Calculated properties

DFT (r2SCAN) gives TiZn4 in R-3m a largest atomic moment of 0.66 μB, a magnetisation of 0.00 T, a size of the spin polarisation at Fermi level of 0.00 % and a lead of parallel spins over the best other order of -12 meV per magnetic atom.
r2SCAN+U predicts that Ba3Mn7O10 in Cmcm has a largest atomic moment of 4.09 μB, a magnetisation of 0.00 T and a lead of parallel spins over the best other order of -81 meV per magnetic atom.
r2SCAN+U predicts that La2Np3O8Se in P-3m1 (remark: the magnetic order is undecided) has a largest atomic moment of 2.66 μB, a magnetisation of 0.47 T and a lead of parallel spins over the best other order of 0.0 meV per magnetic atom.
DFT (r2SCAN) gives FeCoBe in I4mm a largest atomic moment of 2.86 μB, a magnetisation of 1.67 T, a size of the spin polarisation at Fermi level of 53 % and a lead of parallel spins over the best other order of 53 meV per magnetic atom.
DFT (r2SCAN) gives La7Ti8O24 in R32 (remark: the magnetic order is undecided) a largest atomic moment of 0.41 μB, a magnetisation of 0.12 T, a size of the spin polarisation at Fermi level of 85 % and a lead of parallel spins over the best other order of 1 meV per magnetic atom.
r2SCAN+rVV10 predicts that 2H-niobium diselenide in P63/mmc (remark: the magnetic order is undecided) has a largest atomic moment of 0.52 μB, a magnetisation of 0.15 T, a size of the spin polarisation at Fermi level of 62 % and a lead of parallel spins over the best other order of 3.3 meV per magnetic atom.
DFT (r2SCAN) gives Sc2S in P-3m1 a largest atomic moment of 0.28 μB, a magnetisation of 0.00 T, a size of the spin polarisation at Fermi level of 0.00 % and a lead of parallel spins over the best other order of -15 meV per magnetic atom.
DFT (r2SCAN) predicts that Sr2TaO4 in I4/mmm has a largest atomic moment of 0.22 μB, a magnetisation of 0.00 T, a size of the spin polarisation at Fermi level of 0.00 % and a lead of parallel spins over the best other order of -16 meV per magnetic atom.
r2SCAN+rVV10 predicts that rhenium dioxide (ReO2) in Pbcn has a largest atomic moment of 0.32 μB, a magnetisation of 0.00 T and a lead of parallel spins over the best other order of -23 meV per magnetic atom.
DFT (r2SCAN) gives Fe3Zn in Pm-3m a largest atomic moment of 2.74 μB, a magnetisation of 1.88 T, a size of the spin polarisation at Fermi level of 75 % and a lead of parallel spins over the best other order of 133 meV per magnetic atom.
r2SCAN+U gives SrCoTi2O6 in Pmn21 (remark: the magnetic order is undecided) a largest atomic moment of 2.59 μB, a magnetisation of 0.00 T and a lead of parallel spins over the best other order of 0.0 meV per magnetic atom.
r2SCAN+U gives Ni4SiO7 in P63 a largest atomic moment of 1.68 μB, a magnetisation of 0.00 T and a lead of parallel spins over the best other order of -8 meV per magnetic atom.
DFT (r2SCAN) predicts that MgTaN2 in P63/mmc (remark: the magnetic order is undecided) has a largest atomic moment of 0.25 μB, a magnetisation of 0.20 T, a size of the spin polarisation at Fermi level of 61 % and a lead of parallel spins over the best other order of 0.0 meV per magnetic atom.
r2SCAN+U gives ferric arsenate (FeAsO4) in Cmmm a largest atomic moment of 3.97 μB, a magnetisation of 0.00 T and a lead of parallel spins over the best other order of -20 meV per magnetic atom. Experiment gives FeAsO4 (P21/c) an ordered moment of 4.01 μB (for Fe, 4.2 K, time-of-flight neutron powder diffraction).
DFT (r2SCAN) predicts that Ni4Ru2Rh in I4/mmm (remark: the magnetic order is undecided) has a largest atomic moment of 0.59 μB, a magnetisation of 0.15 T and a size of the spin polarisation at Fermi level of 7 %.
DFT (r2SCAN) gives MnAl2CrN4 in I-4 a largest atomic moment of 3.59 μB, a magnetisation of 0.00 T and a lead of parallel spins over the best other order of -60 meV per magnetic atom.